Computed values

vdW-DF2 gives Sb3S2 (I4/mmm) (remark: without LO-TO splitting) a highest-frequency Γ mode without LO–TO splitting of 199 cm-1.
DFT (PBEsol) predicts that Cd4SnSSe4 (R3m, #160) (remark: without LO-TO splitting) has a highest-frequency Γ mode without LO–TO splitting of 215 cm-1.
PET-OMat-S (machine-learned potential) gives La2ZnPtO6 (R-3, #148) (remark: without LO-TO splitting) a highest-frequency Γ mode without LO–TO splitting of 622 cm-1.
r2SCAN meta-GGA gives RbBa2TaO5 (Immm, #71) (remark: without LO-TO splitting) a highest-frequency Γ mode without LO–TO splitting of 682 cm-1.
DFT (PBEsol) predicts that HfAgZn (P4/nmm, #129) (remark: without LO-TO splitting) has a highest-frequency Γ mode without LO–TO splitting of 175 cm-1.
CHGNet 0.3.0 (machine-learned potential) predicts that BaCoCu2O4 (P4/mmm) (on the lattice of SrCoCu2O4) (remark: without LO-TO splitting) has a highest-frequency Γ mode without LO–TO splitting of 563 cm-1.
rVV10 gives MgPb2I6 (C2/m) (+1.5% uniaxial strain along [010]) (remark: without LO-TO splitting) a highest-frequency Γ mode without LO–TO splitting of 194 cm-1.
PET-MAD-S 1.6 (machine-learned potential) predicts that AgCu4Sn (F-43m) (remark: without LO-TO splitting) has a highest-frequency Γ mode without LO–TO splitting of 308 cm-1.
r2SCAN meta-GGA gives LiFeSeS (I212121, #24) (remark: not the ground state; doubtful; without LO-TO splitting) a highest-frequency Γ mode without LO–TO splitting of 471 cm-1.
r2SCAN meta-GGA gives Cs2HgGeCl6 (Fm-3m, #225) (remark: without LO-TO splitting) a highest-frequency Γ mode without LO–TO splitting of 239 cm-1.
DFT (PBEsol) gives LaIrZn (P-6m2, #187) (+2.4% uniaxial strain along [1-100], other dimensions held) (remark: without LO-TO splitting) a highest-frequency Γ mode without LO–TO splitting of 211 cm-1.
r2SCAN meta-GGA gives PdSi2 (Fm-3m, #225) (remark: without LO-TO splitting) a highest-frequency Γ mode without LO–TO splitting of 264 cm-1.
MACE-MPA-0 (machine-learned potential) gives InAl2 (R-3m, #166) (remark: without LO-TO splitting) a highest-frequency Γ mode without LO–TO splitting of 219 cm-1.
SevenNet-l3i5 (machine-learned potential) gives Ta2VCN2 (Ama2, #40) (remark: without LO-TO splitting) a highest-frequency Γ mode without LO–TO splitting of 796 cm-1.
r2SCAN meta-GGA gives SnCd3SeTe3 (R3m) (remark: without LO-TO splitting) a highest-frequency Γ mode without LO–TO splitting of 167 cm-1.
DFT (PBEsol) predicts that Ru2Pt3 (R-3m, #166) (+1.6% biaxial strain in the (0001) plane) (remark: without LO-TO splitting) has a highest-frequency Γ mode without LO–TO splitting of 265 cm-1.
DFT-LDA predicts that rock-salt HgS (Fm-3m) (remark: without LO-TO splitting) has a highest-frequency Γ mode without LO–TO splitting of 157 cm-1. Experimentally, HgS (cinnabar, P3121) has a highest zone-centre phonon of 347.6 cm⁻¹ (powder, Raman spectroscopy).
r2SCAN meta-GGA predicts that BaGa2O4 (P21, #4) (on the lattice of SrGa2O4) (remark: without LO-TO splitting) has a highest-frequency Γ mode without LO–TO splitting of 839 cm-1.
r2SCAN+D3(BJ)-ATM gives Ba2SrCl6 (P-62m, #189) (+3% shear strain between [1-100] and [0001]) (remark: without LO-TO splitting) a highest-frequency Γ mode without LO–TO splitting of 234 cm-1.
DFT (PBEsol) predicts that YRu2P2 (I4/mmm, #139) (remark: without LO-TO splitting) has a highest-frequency Γ mode without LO–TO splitting of 434 cm-1.
BEEF-vdW predicts that RhNiAl2 (Fm-3m, #225) (remark: without LO-TO splitting) has a highest-frequency Γ mode without LO–TO splitting of 320 cm-1.
PET-OMat-S (machine-learned potential) predicts that TaWMo4 (Cmmm, #65) (remark: without LO-TO splitting) has a highest-frequency Γ mode without LO–TO splitting of 266 cm-1.
HSE06 hybrid DFT gives NbAu5 (Cmmm, #65) (remark: without LO-TO splitting) a highest-frequency Γ mode without LO–TO splitting of 167 cm-1.
rev-vdW-DF2 gives anti-ReO3 Cu3N (remark: without LO-TO splitting) a highest-frequency Γ mode without LO–TO splitting of 648 cm-1. In experiments on Cu3N (cubic anti-ReO3, Pm-3m), the highest zone-centre phonon is 629.1 cm⁻¹ (film, FTIR reflectivity and transmissivity).
DFT (PBEsol) predicts that LiBeBi (P63mc, #186) (remark: without LO-TO splitting) has a highest-frequency Γ mode without LO–TO splitting of 428 cm-1.
HSE06+D3 gives 4H-SnS2 (P63mc, #186) (+0.75% shear strain between [1-100] and [11-20]) (remark: without LO-TO splitting) a highest-frequency Γ mode without LO–TO splitting of 371 cm-1. Experimentally, unstrained SnS2 (P-3m1) has a highest zone-centre phonon of 339 cm⁻¹ (single crystal, room-temperature far-infrared reflectivity).
r2SCAN meta-GGA predicts that BaCaAs2 (P-6m2, #187) (+1% uniaxial strain along [1-100]) (remark: without LO-TO splitting) has a highest-frequency Γ mode without LO–TO splitting of 228 cm-1.
r2SCAN meta-GGA predicts that cubic CaSiO3 perovskite (Pm-3m, #221) (+1.5% biaxial strain in the (110) plane) (remark: without LO-TO splitting) has a highest-frequency Γ mode without LO–TO splitting of 727 cm-1.
DFT (PBEsol) gives ZnMnP (P4/nmm) (remark: doubtful: it relaxed to a cell whose proportions differ from the given one's by over 8%; without LO-TO splitting) a highest-frequency Γ mode without LO–TO splitting of 407 cm-1.
r2SCAN meta-GGA predicts that Co2NiGe2 (R3m, #160) (at 8 GPa) (remark: without LO-TO splitting) has a highest-frequency Γ mode without LO–TO splitting of 295 cm-1.
optPBE-vdW gives PdAl2 (Fm-3m, #225) (+3.6% biaxial strain in the (001) plane) (remark: without LO-TO splitting) a highest-frequency Γ mode without LO–TO splitting of 299 cm-1.
Stillinger-Weber (force field) predicts that HgCdSTe (R3m, #160) (remark: without LO-TO splitting) has a highest-frequency Γ mode without LO–TO splitting of 348 cm-1.